* ordered ScIn0.5Ga0.5O3 (P-3m1): LAK calculated minimum direct energy gap 2.721 eV
* B2 TaRu (Pm-3m): DFT-PBE (remark: doubtful) average band velocity magnitude at EF 3.019 10⁵ m/s
* MgHg3Zn2S6 (P3m1), uniaxial [0001] strain of -1.5%: MACE-MPA-0+D3(BJ) (machine-learned potential) mean atomic volume 23.0 Å³/atom
* CrGa4 (C2/m), +2% biaxial strain in the (001) plane: PET-OMat-S (machine-learned potential) (remark: doubtful: it relaxed to a cell whose proportions differ from the given one's by over 8%) energy relative to the unstrained structure 5.528 meV atom⁻¹, mean in-plane stress σ∥ (positive = tensile) 2.449 GPa
* ordered Sn0.2Ge0.8Te (Cm): DFT (r2SCAN) (remark: doubtful) effective mass of electrons 0.20 m₀
* NaPt2 (Fd-3m), on the lattice of CaPt2: CHGNet 0.3.0 (machine-learned potential) frequency of the lowest Γ-point optical mode (negative values denote imaginary frequencies) 62.29 cm⁻¹
* Sr2ZrRuO6 (P4/mmm): rSCAN (remark: not the ground state) average DOS within approximately ±0.2 eV of the Fermi level 0.200 states/eV per atom, DOS spin polarization near EF -90.10 %, maximum atom-resolved spin moment 1.470 Bohr magnetons
* ordered In0.75Ga0.25Se0.5S0.5 (P3m1): PET-MAD-S 1.6+D3(BJ) (machine-learned potential) (remark: without LO-TO splitting) maximum zone-center phonon frequency (no LO-TO splitting) 298 cm⁻¹
* GaB3N3P (P3m1): r2SCAN+rVV10 (remark: doubtful) effective mass of electrons 0.43 m₀
* BeTeO4 (I-4), +5.4% [100]/[001] shear strain: GW (G0W0 from PBE) calculated band gap Eg 5.56 eV
* ordered GeS1.5Te0.25Se0.25 (Pm): PBE+D3(BJ) average DOS within approximately ±0.4 eV of the Fermi level 0.216 states/eV per atom
* InAlO3 (Cm): DFT-PBE (remark: doubtful: it includes the strain energy of another functional's geometry) formation energy -2.09 eV/atom
* Sn3Sb4 (P63/m), at 4.5 GPa: DFT-PBEsol (remark: doubtful) distance from tin to the closest atom in its first coordination shell 3.148 angstrom
* ordered Cd0.5Hg0.5S0.5Te0.5 (Pmm2), -1% isotropic strain within the (001) plane: DFT (r2SCAN) longest Cd–X distance (X = first-shell neighbor) 2.807 angstrom, strain perpendicular to the (001) plane 1.474 %
* ordered ZnS0.8Se0.2 (R3m), uniaxial [0001] strain of -2%: DFT-PBEsol a 3.845 angstrom, c-axis lattice parameter 46.05 angstrom, theoretical density 4.512 g cm⁻³, mean nearest-neighbour (NN) spacing 2.317 angstrom, distance from selenium to the closest atom in its first coordination shell 2.389 angstrom, longest Se–X distance (X = first-shell neighbor) 2.417 angstrom
* TaTiRu2 (P4/mmm), +3% [110]/[001] shear strain: DFT (r2SCAN) average band velocity magnitude at EF 3.489 10⁵ m/s, energy relative to the unstrained structure 4.094 meV atom⁻¹, σ_shear 2.886 GPa
* CuBiNCl (R3m): DFT-PBE calculated minimum direct energy gap 0.634 eV
* Au6GaSi2 (P-62m): DFT-PBE (remark: doubtful) average DOS within approximately ±0.2 eV of the Fermi level 0.343 states/eV per atom
* ordered CuGaS0.5Se1.5, sheet: DFT (r2SCAN) (remark: doubtful) ionization energy 5.40 eV
* Hf2ZrN2 (R3m): SevenNet-0 (machine-learned potential) c44 40.31 GPa, Poisson's ratio νH in the Hill approximation 0.362, polycrystalline longitudinal sound velocity 4.721 km s⁻¹, vt (polycrystal) 2.194 km s⁻¹, elastic-constant Debye temperature TD 303.7 K
* MnZn3 (P4/mmm): DFT-PBEsol mean atomic volume 13.1 Å³/atom [lab value: MnZn3 (Pm-3m): volume = 14.38 Å³/atom (diffraction)]
* BaB12Si (P4/mmm): DFT-PBEsol calculated band gap Eg 0.00 eV
* WTaO4 (Pmn21), P = 12 GPa: MACE-MPA-0 (machine-learned potential) mean atomic volume 11.8 Å³/atom
* ordered Hg0.5Zn0.5Se0.5Te0.5 (R3m), -2% isotropic strain within the (10-10) plane: SevenNet-l3i5 (machine-learned potential) (remark: without LO-TO splitting) maximum zone-center phonon frequency (no LO-TO splitting) 169 cm⁻¹
* TaSbO5 (C2/m): DFT-PBE frequency of the lowest Γ-point optical mode (negative values denote imaginary frequencies) -28.24 cm⁻¹
* Nd2NiO4 (I4/mmm), +1% isotropic strain within the (110) plane: DFT-PBEsol average DOS within approximately ±0.2 eV of the Fermi level 1.862 states/eV per atom, DOS spin polarization near EF 90.64 %, maximum atom-resolved spin moment 2.679 Bohr magnetons, energy relative to the unstrained structure 3.068 meV atom⁻¹, mean in-plane stress σ∥ (positive = tensile) 3.093 GPa [lab value: Nd2NiO4 (P42/ncm): ordered moment = 3.2 μB (for Nd, at 1.5 K, by neutron diffraction, on a polycrystal)]
* CaTi2Sn2 (P4/nmm): SevenNet-0 (machine-learned potential) frequency of the lowest Γ-point optical mode (negative values denote imaginary frequencies) 37.36 cm⁻¹
* Sr3VO4 (Pm-3m): hybrid DFT (HSE06) maximum atom-resolved spin moment 2.503 Bohr magnetons
* ordered In0.8Ga0.2P0.6As0.4 (R3m), +1.2% isotropic strain within the (0001) plane: DFT-PBEsol a 4.205 angstrom, c-axis lattice parameter 50.68 angstrom, theoretical density 4.954 g cm⁻³, mean nearest-neighbour (NN) spacing 2.531 angstrom, distance from arsenic to the closest atom in its first coordination shell 2.450 angstrom, longest As–X distance (X = first-shell neighbor) 2.628 angstrom
* wurtzite AlP (P63mc), at 1 GPa: DFT-PBEsol frequency of the lowest Γ-point optical mode (negative values denote imaginary frequencies) 95.80 cm⁻¹, one-third of the trace of the high-frequency dielectric tensor 8.399 [lab value: AlP (cubic, F-43m) at ambient pressure: electronic permittivity = 7.4]
* Cd2SeTe (P3m1): DFT-PBE a 4.536 angstrom, c-axis lattice parameter 7.425 angstrom, theoretical density 5.414 g cm⁻³, mean nearest-neighbour (NN) spacing 2.736 angstrom
* ordered Cd0.5Hg0.5S (P3m1), +1.6% isotropic strain within the (10-10) plane: PET-MAD-S 1.6 (machine-learned potential) mean atomic volume 26.1 Å³/atom